double perovskite Cs2AgInBr6 (Fm-3m), at 3 GPa by PBE0 -> theoretical minimum vertical band gap 1.823 eV; vs experiment: Cs2AgInBr6 (Fm-3m) at ambient pressure: optical gap 2.36 eV (powder, diffuse reflectance)